Computed values

The (010) surface of InGaAs2 (Pmc21) (21.6 Å film) was studied in HSE, where its specific surface energy equals 0.53 J/m². Cd replacing Si in hexagonal Si2W (P6222, no. 180) (1-in-18 replacement) was studied in r²SCAN, where its a-axis length equals 4.652 Å, its cell length c equals 6.576 Å, its average of the 10 shortest interatomic distances from the doping site equals 2.701 Å and its change in average atomic volume equals 2.496 %. Within SOGGA, the (100) surface of Zr2VSi2 (P4/mbm) (13.3 Å film) is found to have a work function Φ of 3.72 eV. Li12As2BiP (Imm2) was studied in B1WC, where its calculated E_g equals 0.98 eV. A neutral Al-on-Ni antisite in Rh3NiAl4 (P4/mmm) (32-atom cell) was studied in BEEF-vdW, where its average DOS within approximately ±0.4 eV of the Fermi level equals 0.349 states/eV per atom. The (010) surface of CuLa2Pd (Amm2, no. 38) (3.9 Å thick film) was studied in vdW-DF2, where its average DOS within approximately ±0.2 eV of the Fermi level equals 1.387 states/eV per atom. Within rVV10, neutral interstitial Nb in MoNb2S8Ta (Pmm2, no. 25) (24-atom supercell, referenced to the pure elements) is found to have an E_f of -1.95 eV. Within r²SCAN, a neutral Ag vacancy defect (site 2 of 2) in Ag3I4Li (I-42m, no. 121) (periodic cell with 32 atoms) is found to have a calculated largest energy gap near the Fermi level of 2.572 eV and a calculated highest occupied to lowest unoccupied eigenvalue gap of 0.000 eV. Cr4TaTi (F-43m, no. 216) was studied in DFT-LDA, where its average DOS within approximately ±0.4 eV of the Fermi level equals 0.833 states/eV per atom. The (100) surface of ordered Si1.5Ge0.5C (Pmn21, no. 31) (6.2 Å thick film) was studied in r²SCAN, where its average nearest-neighbor distance equals 1.928 Å, its film thickness (nucleus to nucleus) equals 6.202 Å and its shortest nearest-neighbor distance equals 1.791 Å. Within PBEsol+D3(BJ), IrSi3U (I4mm, no. 107) is found to have a net magnetization of 0.44 Bohr magnetons per atom. When it is measured, the saturation moment per atom is 0.132 μB (single crystal, in a saturating field, along c, 2 K, magnetisation). Within DFT-LDA, a (010) thin film of ordered Cd0.8Zn0.2S (~10 Å thick ({110} of the parent cubic lattice), outermost S replaced by O) is found to have a valence band maximum below the vacuum level of 5.76 eV.